| Crystal | Symmetry | Case | Theory | Remark | Result | measured |
|---|---|---|---|---|---|---|
| Pd₃Tl₂SeS | R3m, #160 | - | MACE-MPA-0 (machine-learned potential) | - | single-crystal elastic constant C44 12.30 GPa; Poisson's ratio νH in the Hill approximation 0.340; aggregate compressional wave velocity VP 2.424 km/s; aggregate shear-wave velocity VS 1.193 km/s; Debye characteristic temperature from elastic data 142.9 K | - |
| Cd2SO4 | P2/c | - | r2SCAN+D3(BJ) | - | D_calc 4.726 g/cm3; ⟨dNN⟩ 1.715 Å; a-axis lattice constant 6.269 Å; cell parameter along the b axis 4.359 Å; length of lattice vector c 8.252 Å; β (conventional cell) 90.20 degrees | - |
| Hf₃Te₄ | C2/m, #12 | pressurized to 4.5 GPa | DFT-PBEsol | - | density of states within about 0.2 eV of the Fermi energy 0.444 states/eV per atom | - |
| AgNaIn₂Te₄ | I-4, #82 | lattice parameters set to AgCuIn₂Te₄ values | DFT-HSE06 | - | calculated direct gap Eg,dir 1.813 eV | - |
| VZrS₂Se₂ | P-3m1, #164 | - | rev-vdW-DF2 | - | mean atomic volume 21.2 Å³/atom | - |
| C₁₈H₁₀F₃NO₆S₄ | P-1, #2 | pressurized to 3 GPa | HSE06+D3(BJ) | - | calculated band gap 1.75 eV | - |
| Pb₄GaTaO₈ | Cmmm, #65 | - | MACE-MPA-0 (machine-learned potential) | without LO-TO splitting | maximum zone-center phonon frequency (no LO-TO splitting) 757 1/cm | - |
| IrAlO₄ | Cmmm, #65 | - | DFT-r2SCAN | - | calculated band gap 0.00 eV | - |
| Cu₂MnTiS₄ | Fmm2, #42 | lattice parameters set to Cu₂MnZrS₄ values | DFT-r2SCAN | doubtful | orientationally averaged effective hole mass (harmonic average) 1.304 mₑ | - |
| GaVO₄ | Cmcm, #63 | - | DFT-r2SCAN | - | calculated band gap 3.50 eV | - |
| CoPt₆In | P4/mmm, #123 | ε_biax = +1% in the (001) plane | optB88-vdW+SOC | not the ground state | density of states within about 0.2 eV of the Fermi energy 1.093 states/eV per atom; highest spin magnetic moment among all atomic sites 1.909 μB; largest magnitude of the atomic orbital moment μL 0.054 μB | - |
| LaMoN3 | Ama2 | on the lattice of YMoN3 | DFT-HSE06 | - | absorption edge at α = 10 μm⁻¹ 2.974 eV; optical reflectivity at a wavelength of 589 nm 25.76 %; refractive index at 589 nm 3.062; extinction coefficient at 589 nm 0.002; refractive index at 193 nm 2.402; extinction coefficient at 193 nm 1.656 | - |
| TiPdNiAl | P-6m2, #187 | +2% biaxial strain in (10-10), no Poisson relaxation | DFT-r2SCAN | - | ⟨dNN⟩ 2.523 Å; shortest bond length from Ti to its first coordination sphere 2.680 Å; longest Ti bond length in the first coordination shell 3.022 Å | - |
| Sn₃Ge₂Si | P3m1, #156 | ε_biax = -1.5% in the (0001) plane | DFT-HSE06 | - | calculated band gap 0.00 eV | - |
| ScPb₂TaO₆ | P4/mbm, #127 | -2% uniaxial deformation along [100] | DFT-HSE06 | - | calculated direct gap Eg,dir 2.877 eV; E_strained − E_unstrained 4.073 meV atom⁻¹; uniaxial stress (tension positive) -4.697 GPa | - |
| NbPtSSe₃ | P3m1, #156 | - | r2SCAN+D3(BJ) | - | formation energy per atom -0.74 eV per atom | - |
| Ag₄Au₅Pd | P2/m, #10 | - | PET-OMat-S (machine-learned potential) | - | lowest optical-branch frequency at the BZ center (negative for an imaginary mode) 46.65 1/cm | - |
| FeCo₂Te₄ | C2/m, #12 | - | PET-OMat-S (machine-learned potential) | - | bulk modulus B0 48 GPa | - |
| TaMoCN | P3m1, #156 | ε_biax = +0.5% in the (0001) plane | DFT-PBEsol | - | density of states within about 0.4 eV of the Fermi energy 0.406 states/eV per atom; E_strained − E_unstrained 1.139 meV atom⁻¹; mean biaxial stress (tension positive) 3.570 GPa | - |
| Cd₃Zn₃Se₅Te | P3m1, #156 | ε_biax = -0.8% in the (0001) plane | MS-PBEl | - | calculated direct gap Eg,dir 0.659 eV | - |
| ZrRuFeSn | F-43m, #216 | - | DFT-PBEsol | - | density of states within about 0.4 eV of the Fermi energy 0.372 states/eV per atom | - |
| rhombohedral Sb₂Te₃ | - | [1-100]–[0001] shear strain: +2.25% | PBEsol+D3(BJ) | - | calculated band gap 0.00 eV | unstrained Sb2Te3 (R-3m): band gap = 0.3 eV (300 K) |
| CoPtPdNi₅ | P4/mmm, #123 | - | DFT-PBEsol | - | calculated band gap 0.00 eV | - |
| Mn₂CoIn | F-43m, #216 | ε_biax = -1.2% in the (001) plane | DFT-PBEsol | doubtful | total magnetic moment per atom 0.48 μB/atom | unstrained Mn2CoIn (F-43m): saturation moment per atom = 0.475 μB (polycrystal, 5 K, SQUID) |